DFT results

| Compound | Space group | Case | Functional | Remark | Result | measured |
|---|---|---|---|---|---|---|
| SSeSn | - | atomically thin sheet, biaxial strain ε_∥ = +3% | PBE+D3(BJ) | - | energy relative to the unstrained cell 17.34 meV/atom; mean in-plane stress, positive in tension 2.175 N/m | - |
| Si5Ge7 | C2 | - | PET-OMat-S (machine-learned potential) | - | lowest optical phonon at the zone centre (negative if imaginary) 74.16 cm⁻¹ | - |
| zinc blende indium nitride | - | - | GFN1-xTB (tight binding) | - | volume 17.4 Å³ per atom | InN (P63mc): volume = 15.39 Å³/atom (diffraction) |
| Se8SnVZr2 | No. 164 | - | PBE+D3(BJ) | - | energy of formation -0.89 eV per atom | - |
| ordered Sn0.125Si0.875C | No. 8 | strained +3% in shear between [001] and [010] | GFN1-xTB (tight binding) | - | mean electron mass 0.57 electron masses | - |
| BN (boron nitride) | No. 194 | (0001) biaxial strain, ε = +2.4% | non-SCC DFTB+LJ (tight binding) | - | mean electron mass 0.66 electron masses | - |
| TaWSe4 | P-3m1 | - | r²SCAN+D3(BJ) | - | energy of formation -0.75 eV per atom | - |
| TiO2 | Pnma | +2.25% shear strain between [100] and [010] | GGA-PBEsol | doubtful | mean electron mass 2.12 electron masses | unstrained TiO2 (anatase, I41/amd): electron mass = 1 m_e (approximate) |
| In2FeNiO6 | C2/c | - | PBE+U | - | energy of formation -1.56 eV per atom | - |
| ordered Hf0.8Zr0.2C | No. 139 | (001) biaxial strain, ε = +1.5% | WC | - | density of states within about 0.2 eV of the Fermi level 0.138 states/eV per atom | - |
| AlAuTe2 | No. 166 | - | GGA-PBE | - | volume 24.6 Å³ per atom | - |
| BiSbTe3 | R3m | -2.25% biaxial strain in the (0001) plane | vdW-DF-C09 | - | volume 32.9 Å³ per atom | - |
| Tl3AsSe3 (thallium arsenic selenide) | No. 160 | - | revPBE | - | energy of formation -0.38 eV per atom | - |
| CdP2S6Sn | - | atomically thin sheet | r²SCAN | - | theoretical smallest direct gap 2.422 eV | - |
| BaSrTi2O6 (BST50) | No. 225 | (110) biaxial strain, ε = -2.4% | CHGNet 0.3.0 (machine-learned potential) | - | volume 12.3 Å³ per atom | - |
| MnSi2 (manganese disilicide) | No. 225 | - | revPBE | - | density of states within about 0.2 eV of the Fermi level 0.661 states/eV per atom; mean Fermi velocity 4.761 10⁵ m/s; spin polarisation near the Fermi level -33.13 %; largest spin moment on one atom 1.608 μB | - |
| Br3Li6N | No. 225 | under 12 GPa | GW (G₀W₀@PBE) | - | theoretical smallest direct gap 3.775 eV | - |
| Li2TaNbO6 | R-3 | - | MACE-MPA-0 (machine-learned potential) | - | shear modulus (Hill average) 95.42 GPa; Young's modulus (Hill average) 233.7 GPa; elastic constant C11 266.2 GPa; elastic constant C12 56.12 GPa; elastic constant C13 94.57 GPa; elastic constant C33 250.2 GPa | - |
| Ge2NiPt3Si2 | No. 6 | (001) biaxial strain, ε = -4.5% | SevenNet-l3i5 (machine-learned potential) | - | energy relative to the unstrained cell 28.97 meV/atom; mean in-plane stress, positive in tension -6.921 GPa | - |
| Mo4S7Se | Cm | - | PBE+D3(BJ) | - | volume 17.6 Å³ per atom | - |
| AsNaZn | No. 129 | (001) biaxial strain, ε = +2.25% | GGA-PBEsol | without LO-TO splitting | top optical phonon 224 cm⁻¹ | - |
| AlCs2GaS4 | No. 5 | - | r²SCAN | - | mean electron mass 0.39 electron masses | - |
| CNa4SSr | No. 187 | - | PBE+D3(BJ) | doubtful: it includes the strain energy of another functional's geometry | energy of formation 0.02 eV per atom | - |
| Ge3SiO8 | C2 | +2% biaxial strain in the (001) plane | GGA-PBEsol | - | volume 15.1 Å³ per atom | - |